Task: estimate the r²SCAN+D3(BJ) result for Ga1 In1 S3 (R3̄, rhombohedral) (uniaxially strained by +1.5% along [0001], zero transverse strain).
Answer: calculated band gap 0.97 eV
Experiment gives unstrained Ga1 In1 S3 (P61) a band gap of 2.73 eV (imaging spectroscopic ellipsometry).

Task: estimate the B3LYP result for S4 Se3 Te1 Zn8 (P3m1, trigonal).
Answer: calculated band gap 1.56 eV

Q: What does vdW-DF-cx give for Mo1 Nb1 Te4 (P6̄m2, hexagonal) ((0001) biaxial strain, ε = +2.4%)?
A: The calculated band gap is 0.00 eV.

Task: estimate the RPBE result for L10 NiPt (FM state).
Answer: calculated band gap 0.00 eV
Experiment gives Pt0.5Ni0.5 (alloy, disordered fcc, Fm-3m) a band gap of 0 eV (a metal, no gap).